Simulation summary

Crystal  Symmetry  Case  observed  Theory  Remark  Result
wurtzite CdTe  P63mc  (11-20) surface, 6.9 Å film  CdTe (zinc blende, F-43m): electron affinity = 4.3 eV  SCAN  -  electron affinity 3.52 eV
(11-20) Ga2CO surface  R3m  4.9 Å film  -  PBE  doubtful: it includes the strain energy of another functional's geometry  surface energy 1.25 J/m2
RuCoGeSi  P21  (100) surface, 4.6 Å film  -  r²SCAN  doubtful: it includes the strain energy of another functional's geometry  surface energy 2.11 J/m2
(100) TiW4 surface  C2/m  12.8 Å film  -  PBEsol  -  mean distance to the nearest neighbour 2.616 Å; distance between the film's outermost nuclei 11.18 Å; shortest distance between two atoms 2.513 Å
(100) AlB2N3 surface  I-4m2  6.8 Å film  -  PBEsol+D3  doubtful: it includes the strain energy of another functional's geometry  surface energy 2.89 J/m2
ZnSnO2  Pm  N atom occupying an O lattice site (3-fold site), 12.5% N  -  PBE  doubtful: the moment doesn't fit the electron count, so bands are partly filled on this k-mesh  calculated gap between filled and empty levels 0.000 eV
(001) Ba2IrO4 surface  I4/mmm  6.5 Å film  -  LDA  -  density of states within about 0.2 eV of the Fermi level 0.492 states/eV per atom
fcc gold  -  -  volume = 16.88 Å³/atom (293 K, diffraction)  PBEsol  -  volume 16.9 Å³/atom